With r2SCAN, we obtain for Mo3Pt5 (Pmm2) a volume of 15.3 Å³/atom.
With r2SCAN, we obtain for CrMoSb4 (Cm) (under biaxial strain of +2.4% in the (001) plane) a volume of 22.6 Å³/atom.
With PET-OMAD-S (machine-learned potential), we obtain for Al2CaSb2 (R-3m) a volume of 27.8 Å³/atom.
With PBEsol, we obtain for TiNb2Si2 (P4/mbm) (-1.5% biaxial strain in the (001) plane) a volume of 15.0 Å³/atom.
Calculations on Ag8ScZr (C2/m) with r2SCAN yield a volume of 18.2 Å³/atom.
With r2SCAN, we obtain for Co2Pu (Fd-3m) (remark: doubtful) a volume of 14.7 Å³/atom. Experimentally, it has a volume of 14.55 Å³/atom (diffraction).
With SevenNet-l3i5 (machine-learned potential), we obtain for B3 BeS (under biaxial strain of +2% in the (001) plane) a volume of 14.8 Å³/atom.
With PET-OMat-S (machine-learned potential), we obtain for Cr3Se4 (P-1) (remark: doubtful) a volume of 20.1 Å³/atom.
With HSE06, we obtain for W2Mn3Au (P63/mmc) (remark: doubtful) a volume of 15.5 Å³/atom.
Calculations on TiBi (Pm-3m) with LDA yield a volume of 20.3 Å³/atom.
With vdW-DF2, we obtain for SnZnSe2 (P3m1) (at 6 GPa) a volume of 26.7 Å³/atom.
Calculations on CuPbSc (P-62m) with PET-MAD-S 1.6 (machine-learned potential) yield a volume of 19.9 Å³/atom.
Calculations on AlC2VW2 (P6_3/mmc) with PBEsol yield a volume of 11.7 Å³/atom.
Calculations on MnNaO6Si2 (C2/c) (FM spin arrangement) with PBEsol yield a volume of 10.7 Å³/atom. When MnNaO6Si2 (C2/c) is measured, the volume is 10.60 Å³/atom (diffraction).
Calculations on Al2Ga5N5Sb2 (R3m) with r2SCAN yield a volume of 15.6 Å³/atom.
Calculations on HI2Lu (P6_3/mmc) with rev-vdW-DF2 yield a volume of 25.2 Å³/atom.